First-principles data

According to PBE in a virtual crystal, W-4Re (ε_glide = −1%) (remark: counted from the easy core) has an energy of the hard dislocation core of 133 meV per b. At the r2SCAN level, orthorhombic RbSnTeCl in Pmn21 shows a heat of formation of -1.21 eV/atom. According to Band-to-band tunnelling model with HSE06 gap and PBE momentum matrix elements, 10 µm of 2H-GaN, doped to 7e15 cm⁻³ has a log10 of the tunneling current density at breakdown of -18.9 A/cm². According to r2SCAN, the orthorhombic yttrium palladium silicide YPd2Si (211) surface in Pnma has an E_vac − E_F of 3.97 eV. According to HSE06, with the vacuum from r2SCAN+rVV10, the trigonal magnesium gallium selenide MgGa2Se4 (0001) surface in P-3m1 has a HSE06 E_vac − E_VBM at the most stable surface of 5.59 eV and a depth of the HSE06 conduction band minimum below the vacuum level of 4.21 eV. At the r2SCAN level, Zn in P-3m1 shows a crystallographic density D_x of 7.41 g/cm3, an energy relative to competing phases of 15 meV/atom, a cohesive energy E_c of 1.46 eV/atom and a D(E_F) of 0.21 per eV per atom. Experimentally, Zn (hcp, P63/mmc) has a cohesive energy of 1.35 eV per atom. Experimentally, Zn (hexagonal close-packed, P63/mmc) has a density of 7.14 g/cm³. At the r2SCAN+rVV10 level, PdNb2Se6 in C2/m shows a crystallographic density D_x of 6.21 g/cm3, an energy relative to competing phases of 9 meV/atom, a cohesive energy E_c of 4.60 eV/atom and a D(E_F) of 0.18 per eV per atom. At the HSE06 level, tetragonal potassium sodium oxide KNaO in P4/nmm shows a theoretical minimum direct band gap of 4.06 eV. According to PBEsol, Sb impurity in Ag at 400 °C and −1.4 GPa (remark: positive pressure is hydrostatic tension) has a solute relaxation volume of 6.74 Å³ and a ν_0 of 2.10 THz. According to r2SCAN, hexagonal barium calcium hydride Ba2CaH6 in P-62m has a heat of formation of -0.62 eV/atom. At the r2SCAN+rVV10 level, Cr3Si-type Nb3Rh shows a net spin moment of 0.00 μ_B/atom. At the r2SCAN+rVV10 level, tetragonal thorium antimonide ThSb2 in P4/nmm shows a volume per atom of 29.4 Å³ per atom. In the lab, ThSb2 (P4/nmm) shows a volume of 28.97 Å³/atom (diffraction).